First-principles data

B8 AlAs, -1% isotropic strain within the (0001) plane by DFT-HSE06 -> average volume per atom 17.8 Å³ per atom [experiment: unstrained AlAs (F-43m): volume = 22.67 Å³/atom (diffraction)]
Mg₃STe₂ (space group Imm2, #44) by PET-OMat-S (machine-learned potential) -> average volume per atom 30.2 Å³ per atom
strontium calcium copper fluoride SrCaCu₂F₈ (space group I422, #97) by DFT-PBEsol -> average volume per atom 13.3 Å³ per atom
silver indium tin antimonide Ag₄InSn₂Sb (space group I4/mmm, #139) by DFT-PBEsol -> average volume per atom 22.8 Å³ per atom
Y₃SiN (space group Cmcm, #63) by MACE-MPA-0 (machine-learned potential) -> average volume per atom 20.6 Å³ per atom
potassium sodium bromide KNa₄Br₅ (space group Immm, #71) by mBEEF -> average volume per atom 28.3 Å³ per atom
C₃₁H₁₉N₃ (space group Cc, #9) by PET-OMat-S+D3(BJ) (machine-learned potential) (remark: doubtful: the cell isn't fully relaxed) -> average volume per atom 9.9 Å³ per atom [experiment: volume = 10.31 Å³/atom (102 K, diffraction)]
copper cadmium hafnium selenide Cu₂CdHfSe₄ (space group I4̄2m, #121), uniaxially strained by +1% along [001] by DFT-PBEsol -> average volume per atom 23.7 Å³ per atom
Mn-Fe-Ga compound Mn₂Fe₃Ga₄ (space group P3̄m1, #164), at p = 12 GPa by DFT-HSE06 -> average volume per atom 12.8 Å³ per atom
strontium hafnium lead oxide Sr₂HfPbO₆ (space group R3, #146) by DFT (LDA) -> average volume per atom 13.7 Å³ per atom
MgCu₂SiSe₄ (space group Pmn2₁, #31) by DFT-PBEsol -> average volume per atom 21.6 Å³ per atom [experiment: volume = 21.98 Å³/atom (293 K, diffraction)]
TaP (space group Cmcm) by SCAN -> average volume per atom 15.2 Å³ per atom
Cu2SnSiP4 (space group I-4) by DFT-r2SCAN -> average volume per atom 19.3 Å³ per atom
titanium niobium antimonide Ti₂NbSb (space group Ama2, #40), -0.75% isotropic strain within the (001) plane by PET-OMat-S (machine-learned potential) -> average volume per atom 18.0 Å³ per atom
Nd-Au-In compound NdAuIn₃ (space group I4mm, #107) by PET-OMat-S (machine-learned potential) -> average volume per atom 25.7 Å³ per atom
SrCrFeP2 (space group I-4m2) by DFT-r2SCAN -> average volume per atom 17.5 Å³ per atom
Ga₃In₂N₄Sb (space group Cm, #8) by DFT-PBEsol -> average volume per atom 15.5 Å³ per atom
Ta-Ru compound TaRu (space group P4/mmm, #123), uniaxially strained by +0.75% along [001] by SG4 -> average volume per atom 15.5 Å³ per atom [experiment: unstrained TaRu (P4/mmm): volume = 15.37 Å³/atom (diffraction)]
Fe-Cu-Pd-Ni compound Fe₆Cu₃PdNi₂ (space group P4/mmm, #123) by PET-OMat-S (machine-learned potential) -> average volume per atom 12.0 Å³ per atom
LaPdInGa2 (space group Imm2), +1.5% biaxial strain in the (100) plane by DFT-r2SCAN -> average volume per atom 22.0 Å³ per atom
InGa₃Sb₃As (space group R3m, #160), uniaxially strained by -3% along [112̄0] by PET-OMat-S (machine-learned potential) -> average volume per atom 29.4 Å³ per atom
GeSe (space group I4/mmm, #139) by vdW-DF2 -> average volume per atom 29.1 Å³ per atom [experiment: GeSe (Pnma): volume = 22.91 Å³/atom (diffraction)]
tin indium oxide SnInO₄ (space group I4̄m2, #119), -1.2% isotropic strain within the (110) plane by DFT-r2SCAN -> average volume per atom 14.3 Å³ per atom
calcium zinc tungsten oxide Ca₂ZnWO₆ (space group Fm3̄m, #225) by DFT-r2SCAN -> average volume per atom 12.1 Å³ per atom